First-principles data

With PBE0@PBE, we obtain for indium monotelluride (InTe) [P-6m2, No. 187] a calculated VBM–CBM gap of 1.35 eV. In the lab, InTe (tetragonal TlSe-type, I4/mcm) shows a band gap of 0.4 eV (77 K, scanning tunnelling spectroscopy).
Calculations on Sc₃AlN₄ [P4/mmm, No. 123] (-1.2% uniaxial strain along [110]) with PET-OMAD-S+D3(BJ) (machine-learned potential) yield a strain energy per atom of 1.968 meV/atom and a stress along the uniaxial loading direction (positive for tension) of -5.274 GPa.
Calculations on MnCo₂Ni [Pmm2, No. 25] with RPBE yield a DOS within ~0.2 eV of EF of 1.394 states/eV per atom, an average vF of 1.996 10⁵ m/s, a spin polarization near EF of -2.99 % and a max. atomic spin moment ms of 2.717 μB.
Calculations on PdRu [P4/mmm, No. 123] with LDA (VWN) yield a DOS within ~0.2 eV of EF of 1.476 states/eV per atom and an average vF of 4.120 10⁵ m/s.
Calculations on Sn3Si5 [R3m] with MACE-MPA-0 (machine-learned potential) yield a shear modulus (VRH average) of 25.63 GPa, an aggregate Young's modulus Y (VRH) of 68.63 GPa, a C11 of 106.8 GPa, a C12 of 54.34 GPa, a C13 of 48.29 GPa and a C33 of 124.5 GPa.
Calculations on mullite-type Bi₂Al₄O₉ (-1% biaxial strain in the (001) plane) with PET-OMAD-S (machine-learned potential) yield a strain energy per atom of 1.677 meV/atom and a half-trace of the in-plane stress tensor (compression negative) of -2.204 GPa.
With GFN1-xTB (tight binding), we obtain for elemental silver (Ag) [R-3m, No. 166] a volume of 18.9 Å³ per atom. Measurements on Ag (Fm-3m) find a volume of 17.05 Å³/atom (293 K, diffraction).
With r2SCAN+D4, we obtain for CuInSe2 [P63/mmc] a conduction-band effective mass of 0.15 m0. Experimentally, CuInSe2 (I-42d) has an electron mass of 0.09 m_e (n-type).
With SevenNet-l3i5 (machine-learned potential), we obtain for Tl₂AgTiF₆ [Fm-3m, No. 225] (remark: without LO-TO splitting) a top zone-centre optical mode of 496 1/cm.
Calculations on Co₄GeSi [R-3m, No. 166] with DFT (PBEsol) yield a D_calc of 7.579 g/cm³, an average nearest-neighbor distance ⟨dNN⟩ of 2.256 Å, a lattice parameter a of 3.738 Å, a unit-cell parameter c of 18.28 Å and an average of the 10 shortest interatomic distances from the Co site of 2.501 Å.
Calculations on WSiC₂ [P3m1, No. 156] with r2SCAN meta-GGA yield a DOS within ~0.4 eV of EF of 0.311 states/eV per atom.
Calculations on Pt₂SiGe [Pmc2₁, No. 26] (+1% biaxial strain in the (001) plane, other dimensions held) with DFT (PBE) yield a calculated VBM–CBM gap of 0.00 eV.